When the (11-20) surface of BaMgAuAg (space group R3m) (7.1 Å film) is calculated with r²SCAN+SOC, the work function is 3.04 eV.
When the (001) surface of RuAl2 (space group I4/mmm) (8.4 Å film) is calculated with DFT-LDA, the calculated band gap is 0.00 eV. Experimentally, bulk RuAl2 (Fddd) has a band gap of 0.3 eV (polycrystal, 95% dense, Arrhenius fit of resistivity above 500 K).
When triclinic NiMo2W2 (space group P1, #1) is calculated with BEEF-vdW, the electronic DOS in a window of about ±0.4 eV centered on the Fermi energy is 1.039 states/eV per atom.
We ran r²SCAN+rVV10 on the orthorhombic Al2ZnCu3(001) surface (space group Imma, #74) (12.5 Å slab) and found that its electronic DOS in a window of about ±0.2 eV centered on the Fermi energy is 0.263 states/eV per atom.
We ran r²SCAN+SOC on titanium replacing germanium (Ti_{Ge}) in tetragonal Hf3Ge2 (space group P4/mbm, #127) (1 in every 12 substituted) and found that its electronic DOS in a window of about ±0.4 eV centered on the Fermi energy is 0.612 states/eV per atom.
We ran DFT (PBEsol) on the (010) surface of In2TeMoO8 (space group Cmmm) (6.9 Å film) and found that its calculated band gap is 0.88 eV.
We ran DFT (r2SCAN) on neutral interstitial nitrogen (N_{i}) in monoclinic Zr4BN2 (space group P21/m, #11) (28-site supercell) and found that its greatest distance moved by any host atom is 0.378 Å.
When Ba2TaNbO6 (space group Fm-3m) is calculated with mBEEF, the V/N is 13.7 Å3/atom.
We ran DFT-LDA on gallium replacing aluminum (Ga_{Al}) (site 1 of 2) in defect chalcopyrite cadmium aluminum selenide (space group I-4, #82) (1 in every 10 substituted) and found that its substitution energy E_sub is 0.76 eV.
When the monoclinic Ba2OHI(100) surface (space group C2/m, #12) (12.2 Å slab) is calculated with HISS, the ionisation energy is 5.65 eV.
When antimony replacing selenium (Sb_{Se}) (site 4 of 5) in trigonal VMo3S3Se5 (space group P3m1, #156) (1 in every 15 substituted) is calculated with DFT (r2SCAN) (remark: doubtful: the cells may be in different spin or electronic states, so their differences needn't come from the stated change), the spin polarisation in the vicinity of the Fermi level is -18.87 % and the total spin magnetic moment of the cell is 3.768 μ_B.
We ran PET-OMat-S (machine-learned potential) on orthorhombic CuMn2V6Ti6 (space group Fmmm, #69) and found that its V/N is 14.2 Å3/atom.